First-principles data

[PET-MAD-S 1.6 (machine-learned potential)] CaLaIn4 (#44), uniaxial ε_[100] = -3%, ε⊥ = 0 (remark: without LO-TO splitting): highest phonon wavenumber at q = 0 (without LO–TO splitting) = 176 1/cm
[r2SCAN+rVV10] Cd2MnI5Cl (#8), uniaxial ε_[100] = +3%, ε⊥ = 0 (remark: without LO-TO splitting): highest phonon wavenumber at q = 0 (without LO–TO splitting) = 190 1/cm
[PET-OMat-S (machine-learned potential)] RbKS5 (#8) (remark: without LO-TO splitting): highest phonon wavenumber at q = 0 (without LO–TO splitting) = 488 1/cm
[PBEsol] Nb6VAl (#65) (remark: without LO-TO splitting): highest phonon wavenumber at q = 0 (without LO–TO splitting) = 339 1/cm
[LDA] InSe (#166) (remark: without LO-TO splitting): highest phonon wavenumber at q = 0 (without LO–TO splitting) = 230 1/cm; vs measured: InSe (γ (3R), R3m): highest zone-centre phonon 225 cm⁻¹ (single crystal, A1 nonpolar mode, Raman scattering)
[PBEsol] Mg2RuGa (P63/mmc) (remark: without LO-TO splitting): highest phonon wavenumber at q = 0 (without LO–TO splitting) = 310 1/cm
[r2SCAN] BeCd2Te3 (#156) (remark: without LO-TO splitting): highest phonon wavenumber at q = 0 (without LO–TO splitting) = 472 1/cm
[PBEsol] PtTe5 (#10), [010]–[100] shear strain: +3.38% (remark: without LO-TO splitting): highest phonon wavenumber at q = 0 (without LO–TO splitting) = 165 1/cm
[SOGGA] CaZrIr2 (#123) (remark: without LO-TO splitting): highest phonon wavenumber at q = 0 (without LO–TO splitting) = 261 1/cm
[LDA] 2H-SnS2 (P-3m1), +2.25% shear strain between [0001] and [11-20] (remark: doubtful: it relaxed to a cell whose proportions differ from the given one's by over 8%; without LO-TO splitting): highest phonon wavenumber at q = 0 (without LO–TO splitting) = 335 1/cm; vs measured: unstrained SnS2 (P-3m1): highest zone-centre phonon 339 cm⁻¹ (single crystal, room-temperature far-infrared reflectivity)
[r2SCAN] D022 VNi3, under biaxial strain of +0.75% in the (001) plane (remark: without LO-TO splitting): highest phonon wavenumber at q = 0 (without LO–TO splitting) = 271 1/cm
[PET-OMAD-S (machine-learned potential)] 3R-CuGaO2 (remark: without LO-TO splitting): highest phonon wavenumber at q = 0 (without LO–TO splitting) = 696 1/cm; vs measured: highest zone-centre phonon 729 cm⁻¹ (rhombohedral delafossite, Raman spectroscopy)
[PBEsol] BaCu2HfS4 (#23), uniaxial ε_[100] = +2.4%, ε⊥ = 0 (remark: without LO-TO splitting): highest phonon wavenumber at q = 0 (without LO–TO splitting) = 357 1/cm
[MACE-MPA-0 (machine-learned potential)] OsSi2 (#225), constrained to the FeSi2 lattice (remark: without LO-TO splitting): highest phonon wavenumber at q = 0 (without LO–TO splitting) = 421 1/cm
[HISS] MnAl (#123), at 15 GPa (remark: doubtful: the cells may differ in a second way, such as a distortion that only some of them made, so their differences needn't come from the stated change; without LO-TO splitting): highest phonon wavenumber at q = 0 (without LO–TO splitting) = 343 1/cm
[B3LYP] Ca3SeC3 (#187), [0001] axis strained uniaxially by -1.5% (remark: without LO-TO splitting): highest phonon wavenumber at q = 0 (without LO–TO splitting) = 1746 1/cm
[PET-OMat-S (machine-learned potential)] ordered Mg0.25Zn0.75ZrRh (#107), [001] axis strained uniaxially by -1.6% (remark: without LO-TO splitting): highest phonon wavenumber at q = 0 (without LO–TO splitting) = 297 1/cm
[HSE06] infinite-layer CaCuO2, [100] axis strained uniaxially by +1% (remark: without LO-TO splitting): highest phonon wavenumber at q = 0 (without LO–TO splitting) = 613 1/cm; vs measured: CaCuO2 (infinite-layer, P4/mmm): highest zone-centre phonon 573 cm⁻¹ (film, 300 K, infrared reflectivity)
[PBEsol] Th2NAsO (#156), (0001) in-plane biaxial strain of +1.5%, no out-of-plane cell relaxation (remark: without LO-TO splitting): highest phonon wavenumber at q = 0 (without LO–TO splitting) = 480 1/cm
[LDA] InS (#166), [11-20]–[0001] shear strain: +3% (remark: without LO-TO splitting): highest phonon wavenumber at q = 0 (without LO–TO splitting) = 301 1/cm; vs measured: unstrained InS (Pnnm): highest zone-centre phonon 317.6 cm⁻¹ (single crystal, 300 K, Raman scattering)
[PBEsol] HfZrCoNi (Amm2), +2% biaxial strain in the (001) plane (remark: without LO-TO splitting): highest phonon wavenumber at q = 0 (without LO–TO splitting) = 218 1/cm
[r2SCAN+D3(BJ)] HfTeSe (#12), at 6 GPa (remark: without LO-TO splitting): highest phonon wavenumber at q = 0 (without LO–TO splitting) = 223 1/cm
[SevenNet-0 (machine-learned potential)] Cs3SO4F (P-43m) (remark: without LO-TO splitting): highest phonon wavenumber at q = 0 (without LO–TO splitting) = 993 1/cm
[PBEsol] Au4Ga3 (I4/mmm) (remark: without LO-TO splitting): highest phonon wavenumber at q = 0 (without LO–TO splitting) = 228 1/cm